{"formula": "Cs3Ag2MnCl8", "sg": "P-3m1", "xc": "r²SCAN+U+rVV10", "number of electrons in occupied 3p states per Cl atom": 5.6, "barycentre of the filled part of the Cl 3p band referenced to the Fermi energy [eV]": -2.32}
{"formula": "CaLaPuO6", "sg": "P-31c", "xc": "r²SCAN+U", "Ca-site Vzz [×10²¹ V/m²]": 2.74, "EFG asymmetry parameter η at the Ca site": 0.00, "size of the Ca NMR quadrupolar coupling CQ [MHz]": 2.71, "maximum calcium nuclear quadrupole resonance (NQR) frequency [MHz]": 0.580, "La-site Vzz [×10²¹ V/m²]": 4.48, "EFG asymmetry parameter η at the La site": 0.00}
{"formula": "KCd2AcF8", "sg": "I-4m2", "xc": "r²SCAN + spin-orbit coupling", "r2SCAN band gap with spin-orbit coupling [eV]": 4.92}
{"formula": "ScTiAg4", "sg": "P4/mmm", "xc": "r²SCAN", "D(EF) [per eV per atom]": 0.35}
{"formula": "YPtSi", "sg": "I41md", "xc": "r²SCAN", "average volume of yttrium atoms by Bader partitioning [Å^3]": 15.1, "average volume of platinum atoms by Bader partitioning [Å^3]": 28.5, "average volume of silicon atoms by Bader partitioning [Å^3]": 16.5}
{"formula": "PrFeO3 perovskite", "xc": "HSE", "remark": "4f levels left out", "theoretical bandgap energy [eV]": 3.65, "observed": "band gap = 1.99 eV (powder, diffuse reflectance)"}
{"formula": "Ba2Zn2GeSi", "sg": "P4mm", "xc": "r²SCAN", "reflection dip wavelength λ_dip [nm]": 440, "dip reflectance [%]": 49}
{"formula": "langbeinite-type K2Be3Mn2F12", "xc": "r²SCAN+U", "enthalpy of formation [eV per atom]": -3.28}
{"formula": "In2PaBr6", "sg": "P21/c", "xc": "r²SCAN+rVV10", "In-site Vzz [×10²¹ V/m²]": -1.45, "EFG asymmetry parameter η at the In site": 0.49, "size of the In NMR quadrupolar coupling CQ [MHz]": 27.1, "maximum indium nuclear quadrupole resonance (NQR) frequency [MHz]": 4.43}
{"formula": "La4YN5", "sg": "I4", "xc": "r²SCAN", "enthalpy of formation [eV per atom]": -1.59}
{"formula": "Pt5Ga2", "sg": "Pnma", "xc": "r²SCAN", "atomic volume [Å^3/atom]": 15.0}
{"formula": "Nb3Co8Al", "sg": "P3m1", "xc": "r²SCAN", "net magnetization [T]": 1.03, "degree of spin polarisation at the Fermi energy [%]": -38}
{"formula": "BaAg2Bi2", "sg": "P4/nmm", "xc": "r²SCAN+rVV10", "ε″ (interband, 0.5 eV)": 25, "ε″ (interband, 0.75 eV)": 22, "ε″ (interband, 1 eV)": 14, "ε″ (interband, 1.25 eV)": 7.5, "ε″ (interband, 1.5 eV)": 6.0, "ε″ (interband, 2 eV)": 15}
{"formula": "La8Ge3SbTe4", "sg": "R-3m", "xc": "r²SCAN+rVV10", "atomic volume [Å^3/atom]": 33.0}
{"formula": "Zr2NbIn", "sg": "P4/mmm", "xc": "r²SCAN", "worst-axis resistivity scaling figure of merit ρ0 × λ [×10⁻¹⁶ Ω m²]": 28.1}
{"formula": "Mg2AuGe", "sg": "P4/mmm", "xc": "r²SCAN", "intraband plasma frequency [eV]": 8.55, "rms Fermi velocity ⟨v_F²⟩^(1/2) [×10⁵ m/s]": 12.8, "interconnect figure of merit ρλ [×10⁻¹⁶ Ω m²]": 8.86, "lowest Drude plasma frequency [eV]": 8.53, "maximum plasma frequency [eV]": 8.61, "product of resistivity and electron mean free path along the most favourable axis [×10⁻¹⁶ Ω m²]": 8.15}
{"formula": "CuScSnTe3", "sg": "P21/m", "xc": "r²SCAN+rVV10", "DOS effective mass md* of the conduction band [m0]": 0.93, "effective DOS Nc (T = 300 K) [per cm³]": 2.3e+19, "energy distance from the lowest conduction band to the next [eV]": 0.00, "hole effective mass [m0]": 0.52, "effective hole mass for density of states calculations [m0]": 2.1, "VB effective density of states at room temperature [per cm³]": 7.4e+19}
{"formula": "CaLa2SnO", "sg": "P4/mmm", "xc": "r²SCAN+rVV10", "intraband plasma frequency [eV]": 3.63, "rms Fermi velocity ⟨v_F²⟩^(1/2) [×10⁵ m/s]": 4.09, "interconnect figure of merit ρλ [×10⁻¹⁶ Ω m²]": 16.8, "lowest Drude plasma frequency [eV]": 3.59, "maximum plasma frequency [eV]": 3.70, "product of resistivity and electron mean free path along the most favourable axis [×10⁻¹⁶ Ω m²]": 16.7}
{"formula": "MnNiP2", "sg": "Pmn21", "xc": "r²SCAN", "enthalpy of formation [eV per atom]": -0.49}
{"formula": "Heusler Rh2MnGe", "xc": "r²SCAN", "nearest-neighbour bond length d(Rh–Ge) [Å]": 2.61, "nearest-neighbour bond length d(Rh–Mn) [Å]": 2.61}
{"formula": "Ba2Pt4ZnSb3", "sg": "P-4m2", "xc": "r²SCAN", "average volume of barium atoms by Bader partitioning [Å^3]": 24.9, "average volume of platinum atoms by Bader partitioning [Å^3]": 25.4, "average volume of zinc atoms by Bader partitioning [Å^3]": 15.2, "average volume of antimony atoms by Bader partitioning [Å^3]": 22.5}
{"formula": "Cs2AgPtO4", "sg": "Amm2", "xc": "r²SCAN", "effective mass of holes in the a direction [m0]": 8.8, "hole effective mass along [010] [m0]": 16, "hole effective mass along the c axis [m0]": 18}
{"formula": "C10H11BrClNO3", "sg": "P21", "xc": "r²SCAN+rVV10", "number of electrons in occupied 2p states per N atom": 3.6, "barycentre of the filled part of the N 2p band referenced to the valence band edge Ev [eV]": -3.90, "number of electrons in occupied 4p states per Br atom": 5.0, "barycentre of the filled part of the Br 4p band referenced to the valence band edge Ev [eV]": -1.94, "number of electrons in occupied 3p states per Cl atom": 5.1, "barycentre of the filled part of the Cl 3p band referenced to the valence band edge Ev [eV]": -2.97}
{"formula": "CaCu2In5", "sg": "Immm", "xc": "r²SCAN", "shear modulus μ [GPa]": 29.0, "Young modulus [GPa]": 75.0, "ν": 0.29, "density [g cm⁻³]": 6.90, "modulus of hydrostatic compression [GPa]": 59.8, "universal elastic anisotropy (AU)": 0.21}
{"formula": "Y2MgPt3Ga4", "sg": "P-4m2", "xc": "r²SCAN", "bulk elastic modulus [GPa]": 117}
{"formula": "MgIn2Te4", "sg": "R-3m", "xc": "r²SCAN+rVV10", "ab-plane effective electron mass [m0]": 0.12, "electron mass parallel to the c-axis [m0]": 0.14}
{"formula": "TlAgZrF6", "sg": "P312", "xc": "r²SCAN shifted to the HSE06 gap", "n⊥c (λ = 589 nm)": 1.57, "n (E ∥ c, λ = 589 nm)": 1.56}
{"formula": "Sr2Ag3US6", "sg": "C2/m", "xc": "r²SCAN", "enthalpy of formation [eV per atom]": -1.33}
{"formula": "C11H13NO", "sg": "P21", "xc": "r²SCAN+rVV10", "average volume of carbon atoms by Bader partitioning [Å^3]": 10.0, "average volume of hydrogen atoms by Bader partitioning [Å^3]": 6.3, "average volume of oxygen atoms by Bader partitioning [Å^3]": 13.8, "average volume of nitrogen atoms by Bader partitioning [Å^3]": 15.0}
{"formula": "LaO(O2)", "sg": "Cmcm", "xc": "r²SCAN", "first-order pressure coefficient of the electronic gap [meV/GPa]": 1.6, "theoretical volume deformation potential of the band gap aV [eV]": -0.15, "theoretical direct band gap deformation potential ∂Eg,dir/∂ln V [eV]": -0.66, "d ln μ/d ln V of the magnetic moment μ": 0.20, "modulus of hydrostatic compression [GPa]": 92.9}
{"formula": "Fr2RbSbBr6", "sg": "Fm-3m", "xc": "r²SCAN+rVV10", "theoretical Eg (direct) [eV]": 3.12, "theoretical SOC-corrected band gap [eV]": 2.98, "theoretical lowest direct bandgap including spin-orbit interaction [eV]": 2.98}
{"formula": "Li2HfBr6", "sg": "P-31c", "xc": "r²SCAN+rVV10", "size of the Br NMR quadrupolar coupling CQ [MHz]": 89.1, "maximum bromine nuclear quadrupole resonance (NQR) frequency [MHz]": 44.6}